Calculated properties

| compound | symmetry | method | result | experiment |
|---|---|---|---|---|
| Pd12Ca2As7 | P-3, No. 147 | r2SCAN | field gradient Vzz (Ca) -0.24 ×10²¹ V/m²; field gradient's asymmetry (Ca) 0.00; quadrupole coupling size (Ca) 0.234 MHz; highest NQR line (Ca) 0.050 MHz | - |
| Mn3CoNa3S8 | R-3m, No. 166 | r2SCAN | magnetisation 0.15 T; spin polarisation at Fermi level 32 % | - |
| DyAgCsCl5 | C2/c, No. 15 | r2SCAN+rVV10 | mean electron effective mass 0.60 m_e | - |
| YRh3H6 | R32 | r2SCAN | reflectance (450 nm) 26 %; reflectance (550 nm) 49 %; reflectance (633 nm) 49 %; reflectance (650 nm) 49 % | - |
| Ti5Mn3O16 | Cm, No. 8 | r2SCAN+U | volume 10.9 Å³/atom | - |
| GdS2H2Cl | P21/m, No. 11 | r2SCAN+rVV10 | electron density of states mass 30 m_e; effective density of conduction states at 300 K 4.2e+21 per cm³; distance to the next conduction band of its spin 0.00 eV; distance to the conduction bottom of the other spin 0.09 eV; hole mass 1.0 m_e; hole density of states mass 0.97 m_e | - |
| K2HgCl4·H2O | Pbam, No. 55 | r2SCAN | volume 21.4 Å³/atom | volume = 21.38 Å³/atom (diffraction) |
| C12H12Cl4Cu2N6 | C2/c | r2SCAN+rVV10 | net magnetic moment 0.00 μB/atom | - |
| TiCrFeGa | F-43m | r2SCAN | electrons per atom (filled shells, Ti 3d) 3.0; band centre from the valence band top (filled shells, Ti 3d) -2.17 eV; electrons per atom (filled shells, Cr 3d) 5.0; band centre from the valence band top (filled shells, Cr 3d) -2.63 eV; electrons per atom (filled shells, Fe 3d) 7.0; band centre from the valence band top (filled shells, Fe 3d) -1.78 eV | - |
| Rb2BaMgBr6 | P21/c | r2SCAN+rVV10 | calculated band gap 5.02 eV | - |
| C16H15F3N2S | P-1, No. 2 | r2SCAN+SOC | valence spin splitting 0.00 meV; valence spin splitting coefficient α 0.00 eV Å; conduction spin splitting 0.00 meV; conduction spin splitting coefficient α 0.00 eV Å | - |
| Pd2RbO3 | R-3m, No. 166 | r2SCAN | mean electron effective mass 4.90 m_e | - |
| PtPuH6 | R-3m, No. 166 | r2SCAN | field gradient Vzz (H) 1.04 ×10²¹ V/m²; field gradient's asymmetry (H) 0.27; quadrupole coupling size (H) 0.072 MHz; highest NQR line (H) 0.059 MHz | - |
| Ba7TiB6O18 | R-3, No. 148 | r2SCAN | mean Bader basin volume (Ba) 24.1 Å³; mean Bader basin volume (Ti) 6.9 Å³; mean Bader basin volume (B) 1.7 Å³; mean Bader basin volume (O) 15.9 Å³ | - |
| RuSrGe3 | P63/mmc, No. 194 | r2SCAN | states at the Fermi level per eV per atom of its element (Sr 4d) 0.065; states at the Fermi level per eV per atom of its element (Ru 4d) 0.34; states at the Fermi level per eV per atom of its element (Ge 4s) 0.007; states at the Fermi level per eV per atom of its element (Ge 4p) 0.13 | - |
| Sc4CSb2 | I4/mmm, No. 139 | r2SCAN | elastic constant (C11) 175 GPa; elastic constant (C12) 24.5 GPa; elastic constant (C13) 44.2 GPa; elastic constant (C33) 176 GPa; elastic constant (C44) 29.4 GPa; elastic constant (C66) 58.0 GPa | - |
| CaPtBi | Pnma | r2SCAN | formation energy -0.87 eV/atom | - |
| Pd12AlSb3 | P4/mmm | r2SCAN | unscreened plasma energy of free electrons 3.21 eV; least unscreened plasma energy over polarisations 2.60 eV; plasmonic quality −ε1/ε2 at 633 nm 0.11; sunlight absorbed by an opaque piece 38 %; daylight through a 10 nm film 15 %; width of hyperbolic range 0.00 eV | - |
| CoRb3F6 | P-1, No. 2 | r2SCAN+U | formation energy -2.73 eV/atom | - |
| Pt2Ni6W | P-1, No. 2 | r2SCAN | site moments (W) -0.05 μB | - |
| MnYBaS4 | P-1, No. 2 | r2SCAN | elastic constant (C11) 55.4 GPa; elastic constant (C12) 26.0 GPa; elastic constant (C13) 25.9 GPa; elastic constant (C22) 83.3 GPa; elastic constant (C23) 24.9 GPa; elastic constant (C33) 97.9 GPa | - |
| GaNiFe6N2 | Fm-3m, No. 225 | r2SCAN+SOC | spin magnetisation 1.65 T | - |
| PbInNpCl6 | P-31c | r2SCAN+U | nearest neighbours (Np–Cl) 2.76 Å; nearest neighbours (Pb–Cl) 2.90 Å; nearest neighbours (In–Cl) 3.21 Å | - |
| InAuNb6 | Pm-3, No. 200 | r2SCAN | electrons per atom (filled shells, In 5p) 2.3; band centre from the Fermi level (filled shells, In 5p) -2.83 eV | - |